[r2SCAN] BaSr2CaPd (P4/mmm) (remark: doubtful): Drude plasma energy ħω_p averaged over directions = 2.655 eV, ωp (basal plane) = 2.467 eV, ħω_p,c = 2.996 eV
[r2SCAN+rVV10] PbCd2SeTe2 (P3m1): formation energy per atom = -0.50 eV atom⁻¹
[LDA] orthorhombic Mn3Ga2Al (Cmmm, no. 65), +4.5% shear strain between [010] and [001]: calculated energy gap = 0.00 eV
[rMS-RPBEl] TiNiCuAl (F-43m), at 12 GPa: density of states N(E) averaged over approximately EF ± 0.2 eV = 0.474 states/eV per atom, mean carrier speed at the Fermi energy = 3.438 10⁵ m/s
[rVV10] tetragonal CO2 (P4_2/mnm, no. 136), at 6 GPa: wavenumber of the lowest-lying optical phonon at the Brillouin zone centre (negative if imaginary) = 157.4 cm-1
[PBEsol] hexagonal CaAlSbO (P6_3mc, no. 186): incompressibility = 57 GPa
[AM05] tetragonal LaCu2BiO2Se2 (P4mm, no. 99), +1.5% biaxial strain in the (100) plane: cell volume per atom = 17.5 Å3/atom
[HSE06] trigonal Cr2WRh9 (P-3m1, no. 164): calculated energy gap = 0.00 eV
[optPBE-vdW] PdGeS4 (P2/m), at 8 GPa: wavenumber of the lowest-lying optical phonon at the Brillouin zone centre (negative if imaginary) = 122.1 cm-1
[r2SCAN+SOC] monoclinic MgHf2In3 (P2/m, no. 10): density of states N(E) averaged over approximately EF ± 0.4 eV = 0.363 states/eV per atom
[HSE06] orthorhombic Cu2GeS2Se (Imm2, no. 44): cell volume per atom = 19.7 Å3/atom
[PET-OMAD-S (machine-learned potential)] SbInSe3 (P21/m): cell volume per atom = 26.4 Å3/atom
[PBEsol] triclinic AuBiW2O8 (P-1, no. 2): formation energy per atom = -1.68 eV atom⁻¹
[r2SCAN] tetragonal TaNi3, -1.2% biaxial strain in the (001) plane: cell volume per atom = 11.9 Å3/atom; vs lab value: unstrained TaNi3 (I4/mmm): volume 12.26 Å³/atom (diffraction)
[PBEsol] tetragonal ordered Rb0.5K0.5CdCl2Br (I4/mmm, no. 139): cell volume per atom = 29.0 Å3/atom
[optB88-vdW] tetragonal Zr4PdAu (P4/mmm, no. 123): cell volume per atom = 20.6 Å3/atom
[PET-OMat-S+D3(BJ) (machine-learned potential)] tetragonal AgAu2PS4 (I-42m, no. 121): cell volume per atom = 20.7 Å3/atom
[LDA] trigonal ordered HgS0.25Se0.25Te0.5 (P3m1, no. 156): formation energy per atom = -0.18 eV atom⁻¹
[mBEEF] trigonal Rb2PbCl6 (P-3m1, no. 164): cell volume per atom = 31.2 Å3/atom; vs lab value: Rb2PbCl6 (Fm-3m): volume 29.43 Å³/atom (diffraction)
[PBEsol] orthorhombic tridymite (SiO2) (C222_1, no. 20): calculated energy gap = 5.59 eV; vs lab value: SiO2 (amorphous, fused silica): band gap 9.0 eV (298 K)
[AM05] trigonal BaCu2GeS4 (P3_121, no. 152), at 2 GPa: cell volume per atom = 20.6 Å3/atom; vs lab value: BaCu2GeS4 (P31) at ambient pressure: volume 21.65 Å³/atom (diffraction)
[HSE06] rhombohedral ordered Mg0.4Hg0.4Zn0.2S (R3m, no. 160), -2.25% biaxial strain in the (11-20) plane: c = 48.47 Å, density = 4.901 g/cm3, ⟨dNN⟩ = 2.429 Å, minimum first-shell distance around Mg = 2.421 Å, longest center-to-vertex distance in the Mg coordination polyhedron = 2.447 Å, (11-20) out-of-plane strain = 2.252 %
[PBEsol] hexagonal Ta2SiB (P6_3/mmc, no. 194) (remark: without LO-TO splitting): highest-frequency Γ mode without LO–TO splitting = 669 cm-1
[LDA] triclinic KCdSbBr3Cl3 (P1, no. 1) (remark: doubtful: it relaxed to a cell whose proportions differ from the given one's by over 8%): effective mass of electrons = 0.75 mₑ